{"compound": "Cs3KRb2Au3I3", "space_group": "Cm", "method": "r2SCAN+D3(BJ)", "lowest optical phonon at the zone centre (negative if imaginary) [cm⁻¹]": 27.87, "mean electronic relative permittivity": 3.175, "long-wavelength refractive index (mean over directions)": 1.782}
{"compound": "Ga₂Al₂As₃Bi", "space_group": "Fmm2", "method": "DFT-r2SCAN", "lowest optical phonon at the zone centre (negative if imaginary) [cm⁻¹]": 69.18, "mean lattice thermal conductivity at 300 K [W/(m K)]": 18.01, "mean lattice thermal conductivity at 300 K with a single isotope of each element [W/(m K)]": 18.18}
{"compound": "Cs₂RbKS₂", "space_group": "P4̄m2", "method": "DFT-PBEsol", "shear modulus (Hill average) [GPa]": 6.04, "Young's modulus (Hill average) [GPa]": 16.19, "elastic constant C11 [GPa]": 24.63, "elastic constant C12 [GPa]": 15.56, "elastic constant C13 [GPa]": 10.48, "elastic constant C33 [GPa]": 29.54}
{"compound": "wolframite-type magnesium tungstate", "space_group": "P2/c", "system": "-2% (001) biaxial strain", "method": "SCAN+rVV10", "energy relative to the unstrained cell [meV/atom]": 8.901, "mean in-plane stress, positive in tension [GPa]": -6.434}
{"compound": "magnesium cyanamide", "space_group": "P6₃/mmc", "system": "uniaxial strain ε = -3.6% along [11̄00]", "method": "DFT-HSE06", "theoretical smallest direct gap [eV]": 5.249, "energy relative to the unstrained cell [meV/atom]": 6.501, "uniaxial stress, positive in tension [GPa]": -5.140}
{"compound": "Sc₃Co₂Ga", "space_group": "P4/mmm", "method": "DFT-HSE06", "density of states within about 0.2 eV of the Fermi level [states/eV per atom]": 0.337, "largest spin moment on one atom [μB]": 1.650}
{"compound": "barium zirconate", "space_group": "I4/mcm", "system": "applied [110]–[001] shear of +4.5%", "method": "PBE0", "theoretical band gap [eV]": 5.28, "observed": "unstrained BaZrO3 (perovskite, Pm-3m): band gap = 5.0 eV (powder, optical spectroscopy)"}
{"compound": "CaCdO2", "space_group": "P4/mmm", "method": "DFT-r2SCAN", "volume [Å³ per atom]": 13.4}
{"compound": "TiAl2", "space_group": "P6/mmm", "method": "DFT (LDA)", "density of states within about 0.2 eV of the Fermi level [states/eV per atom]": 1.022, "mean Fermi velocity [10⁵ m/s]": 2.479}
{"compound": "Ba₇SrO₈", "space_group": "P6̄m2", "method": "LAK", "theoretical band gap [eV]": 2.95}
{"compound": "Ca2RhPt3", "space_group": "R-3m", "method": "HISS", "theoretical band gap [eV]": 0.00}
{"compound": "ZrSe₂I₂", "space_group": "C2/m", "method": "vdW-DF2", "mean electron mass [electron masses]": 1.09}
{"compound": "Zr₄V₃CrGe₄", "space_group": "C2/m", "system": "at 15 GPa", "method": "DFT-PBEsol", "lowest optical phonon at the zone centre (negative if imaginary) [cm⁻¹]": -35.80}
{"compound": "Hf₂TiPt₉", "space_group": "P3̄m1", "system": "-2.25% (0001) biaxial strain", "method": "DFT-HSE06", "volume [Å³ per atom]": 15.2}
{"compound": "BeZnSeTe", "space_group": "R3m", "system": "+4.5% uniaxial strain along [1-100], other dimensions held", "method": "DFT-r2SCAN", "mean distance to the nearest neighbour [Å]": 2.362, "shortest distance from Se to its first shell of neighbours [Å]": 2.234, "longest distance from Se to its first shell of neighbours [Å]": 2.527}
{"compound": "La2GeCN4F2", "space_group": "C2/m", "method": "DFT-HSE06", "mean electron mass [electron masses]": 0.76}